Compound & Space group & Case & lab value & Theory & Remark & Result \\
\hline
Sr$_2$CuZnO$_4$ & P4/mmm & - & - & vdW-DF-cx & doubtful: it includes the strain energy of another functional's geometry & E$_f$ -2.1 eV atom⁻¹ \\
Hf$_2$TiTe$_6$ & P$\bar{3}$m1 & (0001) in-plane biaxial strain of +2% & - & HSE12s+SOC & - & calculated electronic band gap 0.0 eV \\
Ru$_6$Ge$_2$Si & P$\bar{6}$ & - & - & PBEsol & - & second-order elastic constant C$_{33}$ 374.8 GPa; second-order elastic constant C$_{44}$ 125.0 GPa; Poisson's ratio (Hill) 0.337; longitudinal wave velocity of the polycrystalline aggregate 5.930 km s⁻¹; v$_t$ (polycrystal) 2.940 km s⁻¹; θ$_D$^el 409.2 K \\
Pb$_2$Zn$_2$STe$_2$Se & Pm & - & - & HSE06 & - & volume per atom 30 Å3/atom \\
ScNaSSe & R3m & same cell size and shape as ScAgSSe & - & HSE06 & - & average nearest-neighbor distance 2.577 angstrom; mean bond length between the Na site and its 4 nearest neighbours 2.716 angstrom \\
RuCu$_5$ & Cmmm & - & - & PBEsol & without LO-TO splitting & highest Γ-point phonon frequency 259 1/cm \\
W$_6$RuCo & Pm$\bar{3}$ & - & - & PET-OMat-S (machine-learned potential) & - & volume per atom 15 Å3/atom \\
1T-hafnium diselenide & - & -2.4% uniaxial strain parallel to [11$\bar{2}$0] & unstrained HfSe2 (P-3m1): band gap 1.24 eV (300 K, transmittance and thermoreflectance) & r2SCAN+D3(BJ) & doubtful: two programs disagree under rev-vdW-DF2 & calculated electronic band gap 0.5 eV \\
Sc4Sb3Se & Cmmm & - & - & r2SCAN & without LO-TO splitting & highest Γ-point phonon frequency 251 1/cm \\
Au$_3$In & Pmmn & (001) in-plane biaxial strain of -0.75% & - & HSE06 & - & near-Fermi-level density of states (DOS, window half-width ≈ 0.2 eV) 0.259 states/eV per atom; strain energy per atom 1.226 meV atom⁻¹; mean biaxial stress (tension positive) -1.286 GPa \\
CaSbNO$_2$ & Ima2 & same cell size and shape as SrSbNO$_2$ & - & revPBE0 & - & calculated electronic band gap 1.9 eV \\
boron nitride (BN) & F$\bar{4}$3m & - & band gap 6.4 eV (zincblende, 300 K, indirect) & DD-r2SCANH & - & calculated electronic band gap 6.6 eV \\
Mg$_2$Zn$_2$S$_3$O & Cm & - & - & r2SCAN+D4 & - & ⟨ε$_∞$⟩ 4.541; mean long-wavelength refractive index 2.131 \\
Na$_2$Pd$_3$O$_4$ & Immm & -1% uniaxial strain parallel to [001] & - & HSE06 & - & wavenumber of the lowest-lying optical phonon at the Brillouin zone centre (negative if imaginary) 75.76 1/cm \\
Mg$_3$RhCd$_2$ & P4/mmm & - & - & PBEsol & - & B$_0$ 68 GPa \\
Ba$_3$SrAu$_2$O$_4$Br$_2$ & Cm & - & - & SevenNet-l3i5 (machine-learned potential) & - & volume per atom 27 Å3/atom \\